Simulation summary

With r2SCAN+rVV10, we obtain for TlAg2AlS4 (space group I-4) a calculated density of 5.18 g/cm^3, an energy relative to competing phases of 27 meV per atom and a cohesive energy E_c of 3.64 eV/atom.
Calculations on trigonal Pd3Li2O7 (space group P-3c1) with r2SCAN yield a magnetization M of 0.0 μB per atom.
With r2SCAN+rVV10, we obtain for tetragonal Mn4CsAs3 (space group P4/mmm) a calculated density of 5.18 g/cm^3, an energy relative to competing phases of -60 meV per atom and a cohesive energy E_c of 3.56 eV/atom.
With r2SCAN, we obtain for orthorhombic Ga5ZnFe2 (space group Pnnm) a mean atomic volume of 16 Å³ per atom.
With r2SCAN+rVV10, we obtain for beta-CrPO4 (space group Cmcm) a mean atomic volume of 10 Å³ per atom. In the lab, CrPO4 (Imma) shows a volume of 11.74 Å³/atom (diffraction).
With r2SCAN, we obtain for trigonal Al2LaSi2 (space group P-3m1) a shear modulus of 44 GPa and a Young's modulus of 110 GPa.
Calculations on trigonal La2CCl2 (space group P-3m1) with PBE yield a magnetization M of 0.0 μB per atom.
With PBE, we obtain for Eu2Ir3PtSi4 (space group P-4m2) a calculated density of 11.38 g/cm^3, an energy relative to competing phases of 25 meV per atom, a cohesive energy E_c of 5.92 eV/atom and a DOS at the Fermi level of 0.58 per eV per atom.
With r2SCAN+rVV10, we obtain for orthorhombic Pd3K2S4 (space group Fddd) a formation enthalpy of -0.8 eV/atom.
Calculations on tetragonal SnYNdS (space group I4_1md) with r2SCAN+rVV10 yield a calculated density of 5.89 g/cm^3 and a DOS at the Fermi level of 0.22 per eV per atom.
Calculations on tetragonal LuLa3O4Cl4 (space group I4mm) with HSE06 yield a magnetization M of 0.0 μB per atom.
Calculations on Y2ScVO6 (space group P21/c) with PBE yield a largest atom-resolved magnetic moment of 1.43 μB, a spontaneous magnetization of 0.00 T and an energy of the lowest non-ferromagnetic order relative to the ferromagnetic state of -1 meV per magnetic atom.